Calculated properties

Formula	Symmetry	experiment	Method	Enthalpy of formation [eV/atom]
Mn5Co6Ga	P-3m1	-	r²SCAN	-0.15
BaBi2O4	C2/m	-	r²SCAN	-1.83
LaLuO3	Pnma	-	r²SCAN	-3.78
Mg2Al	P63/mmc	-	r²SCAN	0.06
Ag2CdGeTe4	I-4	-	r²SCAN	-0.21
karrooite (MgTi2O5)	Cmcm	formation enthalpy -2509 kJ/mol (298 K, NIST-JANAF thermochemical tables)	HSE06	-3.15
Ti2AsH	Cmcm	-	r²SCAN	-0.84
η-carbide Mo3Mn3C	-	-	r²SCAN	-0.05